DFT results

Compound & Space group & Case & Method & Remark & Result & experiment \\
\hline
BGaAl3As5 & Imm2 & - & GFN1-xTB (tight binding) & - & average volume per atom 20.2 Å³/atom & - \\
Pb$_4$Se$_2$STe & Cm & - & PET-MAD-S 1.6 (machine-learned potential) & - & average volume per atom 30.2 Å³/atom & - \\
PbClI & Pnma & - & rVV10 & without LO-TO splitting & highest optical phonon frequency at Γ 175 cm-1 & - \\
LaSc$_3$S$_4$ & Pm$\bar{3}$m & (001) plane strained biaxially by -0.75% & MACE-MPA-0 (machine-learned potential) & - & E$_{strained}$ − E$_{unstrained}$ 1.578 meV atom⁻¹; average in-plane stress (tensile positive) -1.700 GPa & - \\
Mg$_2$CdZnO$_4$ & R3m & - & r2SCAN & - & average volume per atom 10.3 Å³/atom & - \\
Cd$_2$CuZnO$_4$ & P$\bar{4}$2m & - & HSE06 & - & bulk elastic modulus 95 GPa & - \\
Sn$_3$Si$_2$C$_3$ & Fmm2 & - & PBEsol & - & formation energy per atom 0.62 eV per atom & - \\
Cd6Te5Se & Cm & +2.25% biaxial strain in the (010) plane, other dimensions held & WC & - & theoretical minimum vertical band gap 0.211 eV & - \\
α-V2O5 & Pmmn & +0.75% shear strain between [010] and [100] & HSE06 & - & theoretical minimum vertical band gap 3.741 eV & unstrained V2O5 (Pmmn): smallest direct gap 2.3 eV (powder, diffuse reflectance) \\
PbSnSSe & P2/m & under uniaxial strain of -0.5% in the [100] direction & PET-OMat-S (machine-learned potential) & - & lowest optical phonon frequency at Γ (imaginary shown as negative) -65.55 cm-1 & - \\
ZnPd$_2$Cu & Fm$\bar{3}$m & (110) plane strained biaxially by -1.6% & HSE06 & - & N(E) within ~0.2 eV of E$_F$ 0.120 states/eV per atom; E$_{strained}$ − E$_{unstrained}$ 6.225 meV atom⁻¹; average in-plane stress (tensile positive) -4.735 GPa & - \\
MgZn$_2$As$_2$ & P$\bar{3}$m1 & - & r2SCAN & without LO-TO splitting & highest optical phonon frequency at Γ 240 cm-1 & - \\
YAgTe2 & C2/m & - & HSE06 & - & theoretical minimum vertical band gap 1.891 eV & - \\
In$_4$NAs$_3$ & R3m & (0001) plane strained biaxially by -1.6% & PBEsol & - & N(E) within ~0.2 eV of E$_F$ 0.113 states/eV per atom; E$_{strained}$ − E$_{unstrained}$ 4.544 meV atom⁻¹; average in-plane stress (tensile positive) -1.874 GPa & - \\
Au$_2$AsPO$_8$ & C2 & - & r²SCAN+D3(BJ)-ATM & - & Γ-point frequency of the computational cell's topmost phonon branch 1037 cm-1; alloy formation enthalpy from the C2/c parent compounds AuPO$_4$ and AuAsO$_4$ 3.607 meV atom⁻¹ & - \\
BeCuGaSe3 & Cm & - & revPBE0+SOC & - & average volume per atom 20.7 Å³/atom & - \\